Calculated properties

DFT (PBEsol) predicts that BaPtNiAl5 (space group Imm2) has a cell volume per atom of 18.7 Å³/atom.
DFT (PBEsol) predicts that NbW8 (space group I4/mmm) has a N(E) within ~0.2 eV of EF of 0.423 states/eV per atom.
rSCAN gives metacinnabar (mercury sulfide) (uniaxial strain ε = -3.6% along [111]) a total energy per atom referenced to zero strain of 6.322 meV atom⁻¹ and an applied uniaxial stress (σ > 0 for tension) of -2.032 GPa.
HSE06 hybrid DFT gives UFe3B2 (space group P6/mmm) (+1.5% biaxial strain in the (0001) plane) a cell volume per atom of 10.4 Å³/atom. In the lab, unstrained UFe3B2 (P6/mmm) shows a volume of 11.04 Å³/atom (diffraction).
SOGGA gives Ag2GeS3 (space group Cc) (remark: doubtful: the gap is so narrow that the bands may be inverted) a directionally averaged hole effective mass (harmonic mean) of 0.224 m₀.
r²SCAN+rVV10 gives Hf2ZrTaS8 (space group P3m1) (at 8 GPa) a N(E) within ~0.4 eV of EF of 0.224 states/eV per atom.
HSE06 hybrid DFT predicts that K3VTe4 (space group I-43m) has an enthalpy of formation of -0.82 eV atom⁻¹.
r2SCAN meta-GGA gives BeCu2ZrS4 (space group I-42m) a conduction-band effective mass of 1.13 m₀.